compound & symmetry & case & functional & remark & result & experiment \\
\hline
Mn3Br8 & C2/m & - & r2SCAN+rVV10 & the magnetic order is undecided & largest atomic magnetic moment 4.36 Bohr magnetons; saturation magnetization 0.00 T; absolute spin polarisation at the Fermi level 0.0 %; energy by which FM order is favored over the best competing order -3 meV per magnetic atom & - \\
Zr2SBr2 & R3m & - & r2SCAN+rVV10 & - & volume 21.9 Å3/atom & - \\
inverse Heusler Fe$_2$RhSi & - & double counting: fixed, kelvin: 1200 & PBEsol+DMFT at 1200 K with a fixed double counting & - & proportion of states on the magnetic ions at the poorer edge of the DMFT band gap, defined as 0 if the gap is absent or set by a broad band 0.0 % & - \\
Co2(AsO4)Cl & P21/m & - & r2SCAN & - & ΔE$_f$ -1.25 eV per atom & - \\
SrAs$_3$ & #12 & - & r2SCAN+rVV10 & - & ΔE$_f$ -0.75 eV per atom & - \\
AuCrS₂ & R3̄m & - & PBE & - & volume 19.2 Å3/atom & AuCrS2 (R3m): volume = 18.78 Å³/atom (diffraction) \\
TiNbSi & P4/mbm & - & r2SCAN & - & density 5.90 g/cm³; cohesive energy 5.96 eV per atom; electronic density of states at the Fermi level N(E$_F$) 0.62 per eV per atom & - \\
Sc(OH)2Br & P21/c & - & r2SCAN+rVV10 & - & ΔE$_f$ -2.07 eV per atom & - \\